First-principles data

formula & space group & system & measured & method & remark & result \\
\hline
trigonal W2Ti2S5Se3 & P3m1 & - & - & r2SCAN+rVV10 & - & formation energy from the elements -0.99 eV/atom \\
orthorhombic GeCPb6 & Cmm2 & - & - & PET-MAD-S 1.6 (machine-learned potential) & - & V/N 35.4 Å³ per atom \\
tetragonal Li2MnGeSe4 & I-42m & - & - & DFT (PBEsol) & - & magnetic moment 0.62 μB per atom \\
hexagonal MnCoGe (manganese cobalt germanide) & P6_3/mmc & -1.5% uniaxial strain along [11-20] & unstrained MnCoGe (P63/mmc): a = 4.067, c = 5.284 Å (neutron diffraction) & DFT (PBEsol) & - & unit cell dimension c 5.030 Å; ρ_calc 8.864 g/cm³; mean nearest-neighbour distance 2.376 Å; shortest Co–neighbor distance in the first coordination shell 2.306 Å; longest Co–X distance (X = first-shell neighbor) 2.656 Å; average lateral strain 0.464 % \\
orthorhombic SrSnSe2 (strontium tin selenide) & Pmc2_1 & - & - & r2SCAN meta-GGA & - & lattice constant a 4.342 Å; unit-cell edge length b 4.442 Å; unit cell dimension c 12.53 Å; ρ_calc 5.008 g/cm³; mean nearest-neighbour distance 2.879 Å \\
chalcopyrite ZnGeAs2 & I-42d & +1% biaxial strain in the (100) plane & unstrained ZnGeAs2 (chalcopyrite, I-42d): band gap 1.15 eV (at Γ) & HSE06 hybrid DFT & - & calculated band-gap energy 0.95 eV \\
trigonal Ga3Se2S & P3m1 & - & - & HSE06+D3 & - & average electron effective mass 0.22 m₀ \\
orthorhombic intermetallic MnFeIn & Pnma & - & - & r2SCAN meta-GGA & without LO-TO splitting & highest optical phonon frequency at Γ 239 cm-1 \\
CrCo & Pm-3m & - & - & PBEsol+DMFT & - & largest screened d-shell local moment in the paramagnetic phase 1.834 μB; maximum instantaneous local moment of a d shell 2.684 μB; quasiparticle mass renormalisation 3.401 \\
Sm2ZnSi & P4/mmm & - & - & r2SCAN meta-GGA & - & formation energy from the elements -0.41 eV/atom \\
tetragonal ZnTa2O6 (zinc tantalum oxide) & P4_2/mnm & - & ZnTa2O6 (Pbcn): band gap 4.36 eV & WC & - & calculated band-gap energy 2.86 eV \\
Hg3CdS2Se2 & Cmm2 & on the lattice of Hg3ZnS2Se2 & - & HSE06 hybrid DFT & - & calculated band-gap energy 0.58 eV \\